Calculated properties

Compound & Symmetry & System & measured & Theory & Calculated smallest direct gap [eV] \\
\hline
cadmium sulphide (CdS) & No. 186 & constrained to the CdSe lattice & unstrained CdS (P63mc): band gap 2.4 eV (bulk) & HSE06@PBE & 1.688 \\
Y$_{2}$ScInN$_{4}$ (yttrium scandium indium nitride) & No. 12 & uniaxial [001] strain of -2.4% & - & r2SCAN0 & 3.330 \\
KLiSnN2 (potassium lithium tin nitride) & P-4m2 & +1% (100) biaxial strain & - & HSE06@PBE & 1.618 \\
BaPbZr$_{2}$O$_{6}$ (barium lead zirconium oxide) & No. 123 & uniaxial [001] strain of +0.8% & - & HSE06@PBE & 4.794 \\
TiO2 & C2 & - & TiO2 (anatase, I41/amd): smallest direct gap 3.5 eV & LDA & 3.658 \\
rhombohedral Ba$_{2}$BiO$_{6}$Ta & - & -0.8% biaxial strain parallel to (0001) & Ba2BiO6Ta (R-3): band gap 3.2 eV (film, 40 nm, optical absorption) & GGA-PBEsol & 2.499 \\
AlPb2TaO6 & Fm-3m & - & - & GGA-PBEsol & 2.617 \\
MgCl2 & P42/mnm & -2% biaxial strain in the (001) plane & unstrained MgCl2 (R-3m): band gap 9.2 eV & PBEsol+D3 & 4.803 \\
CsYO$_{2}$ (cesium yttrium oxide) & No. 194 & - & - & HSE & 4.529 \\
CO$_{6}$Si$_{2}$ & No. 5 & uniaxial [010] strain of +2.4% & - & LDA & 6.307 \\
lanthanum scandate (LaScO$_{3}$) & No. 167 & - & LaScO3 (Pnma): band gap 6.0 eV (onset of optical conductivity) & MS2 & 4.555 \\
Al$_{2}$As$_{2}$InP & No. 119 & under an applied pressure of 2 GPa & - & LDA (VWN) & 1.176 \\
Ba$_{3}$SrNb$_{2}$O$_{9}$ (barium strontium niobium oxide) & No. 164 & [1$\bar{1}$00]–[11$\bar{2}$0] shear strain: +2.25% & - & GGA-PBE & 3.028 \\
BaSnO2 & P4/nmm & on the lattice of PbSnO2 & - & HSE06@PBE & 2.090 \\
barium triselenide (BaSe$_{3}$) & No. 113 & - & smallest direct gap 1.7 eV (powder, optical absorption edge) & WC & 0.985 \\
rock-salt silver chloride & - & - & smallest direct gap 5.1 eV (roughly, at an unstated temperature, from the absorption edge) & GGA-PBE & 3.365 \\